DFT results

Hf5ZrP2As2 (space group Amm2); r2SCAN; average volume per atom 20 Å³/atom
BaPb3 (space group R-3m); r2SCAN; average volume per atom 34 Å³/atom
Sc2Te3 (space group P21/m); HSE06; average volume per atom 30 Å³/atom; vs measured: Sc2Te3 (Fddd): volume 29.41 Å³/atom (298 K, diffraction)
ordered Ge0.25Si0.75 (space group I-42d); HSE06; average volume per atom 21 Å³/atom
Li2Sc2TiRu3O12 (space group P1); r2SCAN; average volume per atom 10 Å³/atom
CsNa2H2F (space group Immm); HSE06; average volume per atom 19 Å³/atom
Pu4SO3F4 (space group I-42m); SevenNet-l3i5 (machine-learned potential); average volume per atom 16 Å³/atom
Pd3Se (space group Cmcm); PET-OMat-S (machine-learned potential); average volume per atom 17 Å³/atom
barium molybdate (space group P21/m); PBEsol; average volume per atom 17 Å³/atom; vs measured: BaMoO4 (I41/a): volume 16.67 Å³/atom (298 K, diffraction)
Cs2InCrI2Cl4 (space group I4/mmm); PBEsol; average volume per atom 33 Å³/atom
BaMgGe (space group Pnma); LDA; average volume per atom 26 Å³/atom; vs measured: BaMgGe (P4/nmm): volume 28.42 Å³/atom (diffraction)
La2PdIn2 (space group C2/m); r2SCAN; average volume per atom 29 Å³/atom
indium monotelluride (space group C2/m); vdW-DF2; average volume per atom 42 Å³/atom; vs measured: InTe (Fm-3m): volume 29.22 Å³/atom (diffraction)
Ca3RhCu (space group P21/m); PBEsol; average volume per atom 24 Å³/atom
Nb2RhAl3 (space group P63/mmc); r2SCAN+SOC; average volume per atom 15 Å³/atom
HgMoNi2 (space group P4/mmm); LDA; average volume per atom 13 Å³/atom